LiFeSi₃O₈ in No. 2
functional: r2SCAN+U
net spin moment: 0.0 μB per atom

BaBi4O9 in Cmc21
functional: HSE06
calculated electronic band gap: 0.0 eV

Cd2GeAs4 in Pnma, (100) surface
functional: r2SCAN
surface energy per unit area: 0.5 J/m²

Ag16Be7Ge8VS32 in I-4
functional: r2SCANh
calculated electronic band gap: 0.8 eV

Ga7Al24SbN32 in Cm, (100) surface
functional: r2SCAN
surface energy per unit area: 1.8 J/m²

FeCo4Ni4 in I4/mmm
functional: r2SCAN
compression modulus: 215 GPa

Ba₂CeO₄ in No. 55
functional: r2SCAN
compression modulus: 94 GPa

AlB2-type VB₂
functional: r2SCAN
crystal elongation from the Wulff construction: 1
ECS flatness: 1.11
average surface energy of the equilibrium crystal shape: 2.154 J/m²
5 nm particle formation energy: -0.632 eV/atom
sphericity (Wulff construction): 0.88

RbUCl₆ in No. 148
functional: r2SCAN+rVV10
compression modulus: 15 GPa

Th₄Ru₇Sb₆ in No. 229, (111) face
functional: r2SCAN
surface energy per unit area: 1.2 J/m²

olivine Mg₂GeO₄, ion: Cu, by: interstitial, directions: 1
functional: HSE06 (on a learned potential's structures, which DFT didn't relax again where its forces were small, with any size correction from that potential's own relaxations, and in HSE06's lattice)
HSE06-calculated migration energy Em of Cu_i along the easiest route: 1.103 eV

As₂Se₅ in No. 43, (111) face
functional: r2SCAN
remark: perhaps lowered by a distortion
surface energy per unit area: 0.2 J/m²

MnPt4Cu3 in I4/mmm
functional: r2SCAN
formation enthalpy: -0.3 eV/atom

Ca2CdAs2 in Cm, (010) surface
functional: r2SCAN
surface energy per unit area: 1.0 J/m²

Na₇Ti₁₆O₃₂ in No. 6
functional: r2SCAN
atomic volume: 11 Å^3/atom

DyGa₃ in No. 166, (10-14) face
functional: r2SCAN
work function φ: 4.2 eV

Sc₃₁VAg₃₂ in No. 229
functional: r2SCAN
net spin moment: 0.1 μB per atom

Sr2NiWO6 in I4/m, (001) surface
functional: r2SCAN+U+rVV10
surface energy per unit area: 1.5 J/m²

Zn₂SiO₄-III in No. 62
functional: r2SCAN
elastic shear modulus: 38 GPa
Young modulus: 99 GPa

MnNi₃Ga in No. 15
functional: r2SCAN
crystal elongation from the Wulff construction: 1.07
ECS flatness: 1.01
average surface energy of the equilibrium crystal shape: 1.92 J/m²
5 nm particle formation energy: -0.101 eV/atom
sphericity (Wulff construction): 0.94

LiGaSe2 in Pna21
functional: r2SCAN
atomic volume: 23 Å^3/atom
experiment: volume 22.98 Å³/atom (diffraction)

Ba₁₇Ca₉MnO₂₇ in No. 156
functional: PBE0
calculated electronic band gap: 4.1 eV

YRh5 in P6/mmm
functional: r2SCAN
remark: −0.95 eV on another face
meta-GGA (r2SCAN) adsorption energy for *O: -1.24 eV

InAsS in No. 11
functional: r2SCAN+rVV10
net spin moment: 0.0 μB per atom

NiIn₃ in No. 62
functional: r2SCAN+rVV10
compression modulus: 83 GPa

Mg₂HgTe₃ in No. 9, (010) face
functional: r2SCAN+rVV10
surface energy per unit area: 0.4 J/m²

sulvanite Cu₃NbTe₄ in No. 215
functional: a search for surface states (r2SCAN+rVV10)
calculated band gap of the surface at the semilocal level: 1.02 eV

HfZnGe₂ in No. 129, (110) face
functional: r2SCAN
work function φ: 4.3 eV

B2 ZrZn
functional: r2SCAN
formation enthalpy: -0.3 eV/atom

BaCu₃Si₂ in No. 63
functional: r2SCAN
net spin moment: 0.0 μB per atom

Mn3WO6 in R-3
functional: HSE06
calculated direct band gap: 3.04 eV
calculated fundamental gap including spin–orbit effects: 2.96 eV
density ρ: 6.21 g/cm³
formation energy with respect to competing phases: 18 meV atom⁻¹

Sr₂LaAu₃ in No. 65, (010) face
functional: r2SCAN
molecular NH₃ adsorption energy (DFT, r2SCAN): -0.69 eV